Calculated properties

Cs₂SnBr₄Cl₂ in I4/mmm / DFT (PBEsol) / K_0 11 GPa
TaRuCo2 in P4/mmm / SevenNet-l3i5 (machine-learned potential) / K_0 221 GPa
InScN₂ in P3m1 / PET-OMAD-S (machine-learned potential) / K_0 139 GPa
Re3Os in Pm-3n / DFT (PBEsol) / K_0 389 GPa
TiSi₃Ru₄ in Im-3m / DFT (PBEsol) / K_0 277 GPa
Nb2ZrCN2 in P3m1 / PET-OMat-S (machine-learned potential) / K_0 261 GPa
BAl2P2As in I-4m2 / DFT (PBEsol) / K_0 97 GPa
B1 YS / MACE-MPA-0 (machine-learned potential) / K_0 90 GPa; vs measured: bulk modulus 93 GPa (powder, high-pressure energy-dispersive XRD)
MgGeN₂ in R-3m / SevenNet-0 (machine-learned potential) / K_0 187 GPa
PtHg2 in P4/mmm / PET-OMAD-S (machine-learned potential) / K_0 100 GPa
B3As2Sb in P3m1 / DFT (PBEsol) / K_0 125 GPa
Li4H3Cl in Pm-3m / DFT (PBE) / K_0 33 GPa
GaAlSb₂ in I-42d / PET-OMAD-S (machine-learned potential) / K_0 48 GPa
zinc-blende GaAs in F-43m, -4.5% biaxial strain in the (111) plane / DFT (PBEsol) / K_0 94 GPa; vs measured: unstrained GaAs (F-43m): bulk modulus 74.8 GPa
MoSiC₂ in P6₃mc / DFT (PBEsol) / K_0 224 GPa
RhIrAl₂ in P4/mmm / PET-OMAD-S (machine-learned potential) / K_0 208 GPa
Nb / DFT (PBE) / K_0 172 GPa; vs measured: bulk modulus 169 GPa (bcc)
Ti₂YN in P6₃/mmc / PET-OMat-S (machine-learned potential) / K_0 85 GPa
B2 RbI / DFT (PBEsol) / K_0 14 GPa; vs measured: bulk modulus 10.1 GPa (CsCl structure, high-pressure phase, equation-of-state fit extrapolated to zero pressure, high-pressure X-ray diffraction)
TiHfCP in P3m1 / PET-MAD-S 1.6 (machine-learned potential) / K_0 167 GPa
InN / DFT (PBEsol) / K_0 135 GPa; vs measured: bulk modulus 139 GPa (wurtzite, from measured elastic constants)
Ta3VC4 in Cmmm / SevenNet-l3i5 (machine-learned potential) / K_0 317 GPa
AgMo₃ in P4/mmm / EAM (force field) (remark: doubtful: it relaxed to a cell whose proportions differ from the given one's by over 8%) / K_0 210 GPa
2H-SnS₂, biaxial ε_∥ = +1%, (0001) plane / PBE+D3(BJ) / K_0 35 GPa; vs measured: unstrained SnS2 (P-3m1): bulk modulus 27.9 GPa
rock-salt ScN in Fm-3m / DFT (PBE) / K_0 199 GPa; vs measured: bulk modulus 221 GPa (powder, synchrotron XRD in a diamond anvil cell to 53.9 GPa)
WIr2Cu in P4/mmm / r2SCAN meta-GGA / K_0 282 GPa
Rb3LiI4 in Pm-3m / PET-OMAD-S (machine-learned potential) / K_0 12 GPa
LiAl in Fd-3m, on the lattice of LiZn / r2SCAN meta-GGA / K_0 78 GPa
In₂AlP₃ in P3m1 / DFT (PBEsol) / K_0 72 GPa
scheelite-type SrMoO4 in I41/a / DFT (PBEsol) / K_0 72 GPa; vs measured: bulk modulus 73 GPa
Ta2WIr in P4/mmm / DFT (PBEsol) / K_0 278 GPa
B2 TiRu in Pm-3m / DFT (PBEsol) / K_0 235 GPa